{"formula": "HfSn3O6", "sg": "P4/mmm", "xc": "DFT-PBEsol", "a [Å]": 4.096, "unit-cell edge length c [Å]": 8.111, "D_calc [g cm⁻³]": 7.696, "nearest-neighbor distance averaged over all atoms [Å]": 2.197, "shortest Hf–neighbor distance in the first coordination shell [Å]": 2.048, "longest Hf bond length in the first coordination shell [Å]": 2.052}
{"formula": "tetragonal BaNi2As2", "sg": "I4/mmm", "case": "under 8 GPa pressure", "xc": "DFT-PBEsol", "a [Å]": 4.032, "unit-cell edge length c [Å]": 10.89, "D_calc [g cm⁻³]": 7.590, "nearest-neighbor distance averaged over all atoms [Å]": 2.500, "shortest Ba–neighbor distance in the first coordination shell [Å]": 3.269, "longest Ba bond length in the first coordination shell [Å]": 3.388, "experimental value": "BaNi2As2 (I4/mmm) at ambient pressure: a = 4.144, c = 11.656 Å (single crystal, 250 K, single-crystal X-ray diffraction)"}
{"formula": "Co2OS", "sg": "R-3m", "case": "without spin polarization", "xc": "DFT-PBEsol", "a [Å]": 2.925, "unit-cell edge length c [Å]": 16.07, "D_calc [g cm⁻³]": 6.940, "nearest-neighbor distance averaged over all atoms [Å]": 2.130}
{"formula": "Mo3CoBC2", "sg": "Cmcm", "xc": "DFT-PBE", "a [Å]": 3.081, "lattice parameter b [Å]": 8.475, "unit-cell edge length c [Å]": 10.73}
{"formula": "Y2In", "sg": "P63/mmc", "xc": "DFT-PBEsol", "a [Å]": 5.318, "unit-cell edge length c [Å]": 6.638, "D_calc [g cm⁻³]": 5.977, "nearest-neighbor distance averaged over all atoms [Å]": 3.153, "experimental value": "a = 5.37, c = 6.79 Å (diffraction)"}
{"formula": "Mn3Co2Ni7", "sg": "P2/m", "xc": "DFT-PBEsol", "a [Å]": 4.953, "lattice parameter b [Å]": 3.466, "unit-cell edge length c [Å]": 7.783, "D_calc [g cm⁻³]": 9.031, "nearest-neighbor distance averaged over all atoms [Å]": 2.447, "lattice angle β of the conventional cell [°]": 107.4}
{"formula": "Si2CGe", "sg": "R3m", "case": "biaxial ε_∥ = -0.5%, (0001) plane", "xc": "DFT-PBE", "a [Å]": 3.441, "unit-cell edge length c [Å]": 17.91, "D_calc [g cm⁻³]": 3.819, "nearest-neighbor distance averaged over all atoms [Å]": 2.043, "shortest C–neighbor distance in the first coordination shell [Å]": 1.914, "longest C bond length in the first coordination shell [Å]": 2.058}
{"formula": "SnGeSe4", "sg": "P-3m1", "case": "-1% biaxial strain in the (0001) plane", "xc": "r2SCAN+D3(BJ)", "a [Å]": 3.675, "unit-cell edge length c [Å]": 12.44, "D_calc [g cm⁻³]": 5.787, "nearest-neighbor distance averaged over all atoms [Å]": 2.626, "shortest Se–neighbor distance in the first coordination shell [Å]": 2.581, "longest Se bond length in the first coordination shell [Å]": 2.672}
{"formula": "vanadyl arsenate", "sg": "Pmn2_1", "case": "biaxial ε_∥ = -2.25%, (001) plane", "xc": "PBE+D3(BJ)", "a [Å]": 3.515, "lattice parameter b [Å]": 4.568, "unit-cell edge length c [Å]": 11.18, "D_calc [g cm⁻³]": 3.808, "nearest-neighbor distance averaged over all atoms [Å]": 1.712, "shortest O–neighbor distance in the first coordination shell [Å]": 1.585}
{"formula": "Cs2SnBrI5", "sg": "I4mm", "xc": "DFT (LDA)", "a [Å]": 7.925, "unit-cell edge length c [Å]": 11.12, "D_calc [g cm⁻³]": 5.227, "nearest-neighbor distance averaged over all atoms [Å]": 3.039}
{"formula": "Fe3CoNi2", "sg": "C2/m", "case": "+2% [001] uniaxial strain", "xc": "DFT-PBE", "a [Å]": 7.871, "lattice parameter b [Å]": 3.552, "unit-cell edge length c [Å]": 5.104, "D_calc [g cm⁻³]": 8.362, "nearest-neighbor distance averaged over all atoms [Å]": 2.495, "shortest Ni–neighbor distance in the first coordination shell [Å]": 2.496}
{"formula": "GeBiSbS4", "sg": "R3m", "case": "biaxial ε_∥ = +1%, (0001) plane", "xc": "rev-vdW-DF2", "a [Å]": 3.951, "unit-cell edge length c [Å]": 37.31, "D_calc [g cm⁻³]": 5.250, "nearest-neighbor distance averaged over all atoms [Å]": 2.702, "shortest Bi–neighbor distance in the first coordination shell [Å]": 2.759, "longest Bi bond length in the first coordination shell [Å]": 2.930}
{"formula": "Ba4GaTaO8", "sg": "C2/m", "xc": "DFT-PBE", "a [Å]": 14.06, "lattice parameter b [Å]": 4.091, "unit-cell edge length c [Å]": 8.316, "D_calc [g cm⁻³]": 6.745, "nearest-neighbor distance averaged over all atoms [Å]": 2.230, "lattice angle β of the conventional cell [°]": 107.2}
{"formula": "MnFeCoNi", "sg": "Pmm2", "xc": "DFT-PBEsol", "a [Å]": 2.437, "lattice parameter b [Å]": 3.474, "unit-cell edge length c [Å]": 4.886, "D_calc [g cm⁻³]": 9.168, "nearest-neighbor distance averaged over all atoms [Å]": 2.396}
{"formula": "6H-silicon carbide", "xc": "DFT-PBE", "a [Å]": 3.095, "unit-cell edge length c [Å]": 15.19, "D_calc [g cm⁻³]": 3.172, "nearest-neighbor distance averaged over all atoms [Å]": 1.895, "d_min(Si–any atom) [Å]": 1.894, "experimental value": "a = 3.081, c = 15.117 Å (6H, high purity), density = 3.2 g/cm³ (α (6H))"}
{"formula": "TiW2NbO8", "sg": "P2/m", "case": "biaxial ε_∥ = +3%, (010) plane", "xc": "DFT-PBEsol", "a [Å]": 5.015, "lattice parameter b [Å]": 2.738, "unit-cell edge length c [Å]": 10.03, "D_calc [g cm⁻³]": 7.678, "nearest-neighbor distance averaged over all atoms [Å]": 2.005, "shortest Ti–neighbor distance in the first coordination shell [Å]": 1.985}
{"formula": "anti-NiAs-type rhodium monoboride", "xc": "DFT-PBEsol", "a [Å]": 3.359, "unit-cell edge length c [Å]": 4.080, "D_calc [g cm⁻³]": 9.474, "nearest-neighbor distance averaged over all atoms [Å]": 2.115, "experimental value": "a = 3.309, c = 4.224 Å (hexagonal)"}
{"formula": "Cd2HgTe3", "sg": "P3m1", "xc": "DFT-PBE", "a [Å]": 4.678, "unit-cell edge length c [Å]": 11.44, "D_calc [g cm⁻³]": 6.188, "nearest-neighbor distance averaged over all atoms [Å]": 2.860}
{"formula": "TaVN2", "sg": "P-6", "case": "biaxial ε_∥ = -2%, (0001) plane", "xc": "DFT-PBE", "a [Å]": 4.988, "unit-cell edge length c [Å]": 5.741, "D_calc [g cm⁻³]": 10.47, "nearest-neighbor distance averaged over all atoms [Å]": 1.967, "shortest V–neighbor distance in the first coordination shell [Å]": 1.890, "longest V bond length in the first coordination shell [Å]": 2.091}
{"formula": "In2Al3As4Sb", "sg": "R3m", "case": "+0.8% [11-20] uniaxial strain", "xc": "DFT-PBEsol", "a [Å]": 4.201, "unit-cell edge length c [Å]": 51.30, "D_calc [g cm⁻³]": 4.625, "nearest-neighbor distance averaged over all atoms [Å]": 2.509, "shortest Al–neighbor distance in the first coordination shell [Å]": 2.449, "longest Al bond length in the first coordination shell [Å]": 2.620}
{"formula": "AlBNAs", "sg": "P-6m2", "case": "biaxial ε_∥ = +0.5%, (0001) plane", "xc": "PBE+D3(BJ)", "a [Å]": 3.273, "unit-cell edge length c [Å]": 6.606, "D_calc [g cm⁻³]": 3.434, "nearest-neighbor distance averaged over all atoms [Å]": 1.890, "shortest Al–neighbor distance in the first coordination shell [Å]": 1.890, "longest Al bond length in the first coordination shell [Å]": 1.890}
{"formula": "Ge2Bi2Te5", "sg": "Cm", "case": "biaxial ε_∥ = +1%, (010) plane", "xc": "DFT-PBE", "a [Å]": 13.96, "lattice parameter b [Å]": 6.190, "unit-cell edge length c [Å]": 9.859, "D_calc [g cm⁻³]": 6.484, "nearest-neighbor distance averaged over all atoms [Å]": 2.876, "shortest Bi–neighbor distance in the first coordination shell [Å]": 2.957, "experimental value": "unstrained Ge2Bi2Te5 (trigonal, P-3m1): density = 7.17 g/cm³ (293 K, calculated from lattice parameters)"}
{"formula": "SnPSe3", "sg": "P2_1/c", "case": "-1% [100] uniaxial strain", "xc": "DFT-PBE", "a [Å]": 6.885, "lattice parameter b [Å]": 7.881, "unit-cell edge length c [Å]": 12.04, "D_calc [g cm⁻³]": 4.741, "nearest-neighbor distance averaged over all atoms [Å]": 2.353, "shortest P–neighbor distance in the first coordination shell [Å]": 2.203, "experimental value": "SnPSe3 (P21/c): a = 6.808, b = 7.682, c = 11.667 Å (single crystal, 293 K, single-crystal X-ray diffraction, on the paper's own axes); unstrained SnPSe3 (P21/c): density = 5.056 g/cm³ (single crystal, calculated from X-ray cell)"}
{"formula": "NbPtS4", "sg": "P2/m", "case": "under 1 GPa pressure", "xc": "PBE+D3(BJ)", "a [Å]": 5.341, "lattice parameter b [Å]": 3.482, "unit-cell edge length c [Å]": 5.918, "D_calc [g cm⁻³]": 6.281, "nearest-neighbor distance averaged over all atoms [Å]": 2.419}
{"formula": "aluminum antimonide", "sg": "F-43m", "case": "under 4.5 GPa pressure", "xc": "DFT-r2SCAN", "a [Å]": 6.031, "D_calc [g cm⁻³]": 4.504, "nearest-neighbor distance averaged over all atoms [Å]": 2.611, "shortest Sb–neighbor distance in the first coordination shell [Å]": 2.611, "longest Sb bond length in the first coordination shell [Å]": 2.611, "(V − V_0)/V_0 [%]": -6.659, "experimental value": "AlSb (F-43m) at ambient pressure: density = 4.26 g/cm³ (300 K); AlSb (sphalerite, F-43m) at ambient pressure: a = 6.136 Å (298 K)"}
{"formula": "SnGeTe2", "sg": "R3m", "case": "biaxial ε_∥ = -2%, (0001) plane", "xc": "DFT-PBEsol", "a [Å]": 4.209, "unit-cell edge length c [Å]": 43.94, "D_calc [g cm⁻³]": 6.599, "nearest-neighbor distance averaged over all atoms [Å]": 2.930, "shortest Te–neighbor distance in the first coordination shell [Å]": 2.855, "longest Te bond length in the first coordination shell [Å]": 3.247}
{"formula": "M'-dysprosium tantalate", "case": "-2% [010] uniaxial strain", "xc": "DFT-PBEsol", "remark": "not the ground state", "a [Å]": 5.148, "lattice parameter b [Å]": 5.326, "unit-cell edge length c [Å]": 5.328, "D_calc [g cm⁻³]": 9.338, "nearest-neighbor distance averaged over all atoms [Å]": 1.982, "shortest Ta–neighbor distance in the first coordination shell [Å]": 1.877, "experimental value": "DyTaO4 (P2/c): a = 5.129 Å (300 K, synchrotron powder XRD, on the paper's own axes)"}
{"formula": "NbBSi2", "sg": "R3m", "case": "biaxial ε_∥ = +3%, (0001) plane", "xc": "DFT-PBEsol", "a [Å]": 3.212, "unit-cell edge length c [Å]": 18.96, "D_calc [g cm⁻³]": 4.701, "nearest-neighbor distance averaged over all atoms [Å]": 2.307, "shortest Nb–neighbor distance in the first coordination shell [Å]": 2.325, "longest Nb bond length in the first coordination shell [Å]": 2.731}
{"formula": "B2 NiMn", "sg": "Pm-3m", "case": "at 1.5 GPa", "xc": "DFT-PBEsol", "a [Å]": 2.861, "D_calc [g cm⁻³]": 8.056, "nearest-neighbor distance averaged over all atoms [Å]": 2.478, "Mn-site bond length averaged over the 8 nearest neighbours [Å]": 2.478, "experimental value": "NiMn (Pm-3m) at ambient pressure: a = 2.98 Å (diffraction)"}
{"formula": "Nb2MoVO8", "sg": "Pm", "case": "+1% uniaxial strain along [100]", "xc": "DFT-PBEsol", "a [Å]": 4.844, "lattice parameter b [Å]": 2.865, "unit-cell edge length c [Å]": 9.534, "D_calc [g cm⁻³]": 5.783, "nearest-neighbor distance averaged over all atoms [Å]": 1.968, "shortest Nb–neighbor distance in the first coordination shell [Å]": 1.946}
{"formula": "Eu2HfZrO6", "sg": "Fm-3m", "xc": "PBE+U", "a [Å]": 8.311}
{"formula": "Ta3SeI7", "sg": "P63mc", "case": "at 2 GPa", "xc": "PBE+D3(BJ)", "a [Å]": 7.443, "unit-cell edge length c [Å]": 13.03, "D_calc [g cm⁻³]": 8.022, "nearest-neighbor distance averaged over all atoms [Å]": 2.719}